DFT results

Formula	Symmetry	Theory	Remark	Highest zone-center phonon frequency [cm-1]	expt.
cubic BaF2	Fm-3m	rev-vdW-DF2	without LO-TO splitting	242	highest zone-centre phonon 240.9 cm⁻¹ (fluorite, single crystal, 300 K, Raman spectroscopy)